First-principles data

At the PBEsol level, Pd<sub>2</sub>CoNi (C2/m) (remark: without LO-TO splitting) shows an ω<sub>max</sub>(Γ) of 272 cm⁻¹. At the PET-OMat-S (machine-learned potential) level, HfAuGa (F-43m) shows a formation energy from the elements of -0.50 eV/atom. At the AM05 level, Cu<sub>3</sub>Rh (Immm) shows a volume per atom of 11.9 A^3/atom. According to r²SCAN, ordered Ta<sub>0.75</sub>Nb<sub>0.25</sub>NO (P1) has an average ε<sub>∞</sub> of 8.271 and a long-wavelength index of refraction (isotropic average) of 2.876. At the r²SCAN level, BaHgSe<sub>2</sub> (Amm2) (+1% uniaxial deformation along [100]) shows a volume per atom of 32.0 A^3/atom. Experimentally, unstrained BaHgSe2 (Pmc21) has a volume of 30.76 Å³/atom (153 K, diffraction). At the PBEsol level, SrInGeH (P3m1) (remark: doubtful) shows a static dielectric constant κ of 25.8. According to TASK, CaMgTe<sub>2</sub> (R-3m) has a theoretical bandgap of 3.03 eV. According to HISS, Ti<sub>3</sub>Mo<sub>2</sub> (R-3m) (+2% (0001) biaxial strain) has a density of states within about 0.2 eV of the Fermi energy of 0.611 states/eV per atom, an energy relative to the unstrained structure of 15.03 meV atom⁻¹ and an avg. in-plane stress (+ = tension) of 6.945 GPa. According to HISS, B1 cadmium sulfide (+0.5% (110) biaxial strain) has a lowest Γ-point phonon frequency excluding acoustic modes (imaginary reported as negative) of 115.5 cm⁻¹. At the r²SCAN level, PdCd (Pnma) shows a lowest Γ-point phonon frequency excluding acoustic modes (imaginary reported as negative) of 62.80 cm⁻¹. According to r2SCAN+D3(BJ), RbKAlF<sub>5</sub> (Pmmm) (remark: doubtful) has a direction-averaged hole mass m<sub>h</sub> (harmonic mean) of 4.566 m₀. At the LDA level, Cs<sub>4</sub>BeSb<sub>2</sub> (R-3m) shows a formation energy from the elements of -0.41 eV/atom. At the PBEsol level, SrIrGe<sub>3</sub> (I4mm) (in the SrNiGe<sub>3</sub> lattice) shows a (ρλ)_c of 13.94 10⁻¹⁶ Ω m². At the PBEsol level, VNb4 (R-3m) shows a bulk modulus B<sub>0</sub> of 183 GPa. At the r²SCAN level, Mo<sub>4</sub>CuPt<sub>3</sub> (Amm2) shows a ρ(300 K) of 28.2 μΩ-cm. According to r²SCAN, VPd<sub>2</sub> (Cmcm) (in the VCu<sub>2</sub> lattice) has a density of states within about 0.2 eV of the Fermi energy of 0.868 states/eV per atom.